Calculated properties

CaOBr (space group C2/m) by HSE06+BSE -> binding energy E_b of the lowest-energy direct exciton 2.930 eV, E_opt (first bright exciton) 4.240 eV
Hf2PdAg (space group P4/mmm) by MACE-MPA-0 (machine-learned potential) -> volume 19.1 A^3/atom
SrHgSi (space group P63/mmc) by DFT-HSE06 -> Hill shear modulus 35.69 GPa, Hill Young's modulus E_H 86.42 GPa, C11 126.8 GPa, C12 28.86 GPa, C13 26.16 GPa, C33 60.13 GPa
rock-salt PbTe (space group Fm-3m), +2.25% uniaxial strain along [110] by DFT-r2SCAN -> wavenumber of the lowest-lying optical phonon at the Brillouin zone centre (negative if imaginary) -27.86 cm^-1
A15 V3Sb (space group Pm-3n) by r2SCAN+SOC -> volume 14.7 A^3/atom [experiment: volume = 14.71 Å³/atom (diffraction)]
KZrF5 (space group Immm), -0.5% biaxial strain in the (001) plane by r2SCAN+SOC -> calculated band gap 6.78 eV
Co4MnFe3 (space group Im-3m) by DFT-PBEsol -> formation energy per atom -0.02 eV per atom
CdSnPSb (space group I212121) by DFT-PBEsol -> Hill shear modulus 22.00 GPa, Hill Young's modulus E_H 57.76 GPa, ν_H 0.312, v_L (polycrystal) 3.856 km s⁻¹, v_t (polycrystal) 2.014 km s⁻¹, elastic-constant Debye temperature T_D 217.4 K
WAl (space group I41/amd) by optB88-vdW (remark: doubtful: it includes the strain energy of another functional's geometry) -> formation energy per atom 0.00 eV per atom
wurtzite BeO (space group P63mc), -1% biaxial strain in the (10-10) plane by DFT-HSE06 -> calculated band gap 9.73 eV [experiment: unstrained BeO (P63mc): band gap = 10.5 eV]
β-HfMo2O8 (space group C2/c), +1% biaxial strain in the (001) plane by PET-MAD-S 1.6 (machine-learned potential) -> volume 13.0 A^3/atom
3R-WS2 (space group R3m), +3% shear strain between [1-100] and [11-20] by HSE06+D3(BJ) -> calculated direct band gap 2.324 eV [experiment: unstrained WS2 (3R, R3m): smallest direct gap = 2.06 eV (77 K, A exciton transition energy, exciton binding not added)]
ZrTaFe2 (space group P4/mmm) by DFT-HSE06 (remark: doubtful) -> spin polarization P close to the Fermi level -29.10 %
M-type LuTaO4 (space group C2/c) by DFT-r2SCAN -> highest Gamma-point phonon wavenumber of the calculated cell 824.2 cm^-1
LiClF (space group I4/mmm) by HSE06+BSE -> binding energy E_b of the lowest-energy direct exciton 2.827 eV
AlNbO4 (space group F-43m) by DFT-PBEsol -> Hill shear modulus 20.51 GPa, Hill Young's modulus E_H 57.46 GPa, C11 113.9 GPa, C12 87.63 GPa, C44 27.69 GPa